First-principles data

DFT (LDA) run on InAl2N3 (P3m1), (11-20) slab, d_slab = 6.5 Å finished: theoretical direct band gap = 1.261 eV
HSE06@PBE run on CuPt-ordered InGaP2 (R3m) finished: theoretical direct band gap = 1.477 eV; vs measured: band gap = 1.85 eV (CuPt-ordered, 298 K, ordered alloy, smallest gap observed)
PBE0@PBE run on SnPS3 (R-3), two-dimensional crystal, 2 layers thick finished: theoretical direct band gap = 3.170 eV
hybrid DFT (HSE06) run on Pb2SeTe (R-3m) finished: theoretical direct band gap = 0.895 eV; vs measured: PbSe0.5Te0.5 (alloy, Fm-3m): band gap = 0.3 eV (300 K, optical gap)
DFT (r2SCAN) run on zinc-blende InSb (F-43m), (110) slab, d_slab = 6.9 Å finished: theoretical direct band gap = 1.056 eV; vs measured: bulk InSb (sphalerite, F-43m): band gap = 0.18 eV (at Γ)
hybrid DFT (HSE06) run on BN (P-6m2) finished: theoretical direct band gap = 5.811 eV; vs measured: BN (hexagonal (layered), P63/mmc): smallest direct gap = 6.42 eV (film, 300 K, photocurrent excitation spectroscopy)
DFT-PBE run on Sn5SSe4 (R-3m), (11-20) surface, 4.2 Å film finished: theoretical direct band gap = 1.198 eV
HSE06@PBE run on KAuS (Cmcm), (100) slab, d_slab = 9.4 Å finished: theoretical direct band gap = 2.930 eV
DFT (r2SCAN) run on Mg3SSe2 (P-3m1) finished: theoretical direct band gap = 3.481 eV
hybrid DFT (HSE06) run on GeSSe (P3m1), two-dimensional crystal, 1-layer-thick film finished: theoretical direct band gap = 1.435 eV
HSE06@PBE run on BiSb3Se3Te3 (Pm), two-dimensional crystal, 2 layers thick finished: theoretical direct band gap = 0.651 eV
PBE+D3(BJ) run on Sb4Se3Te3 (Pm), two-dimensional crystal, 2 layers thick finished: theoretical direct band gap = 0.401 eV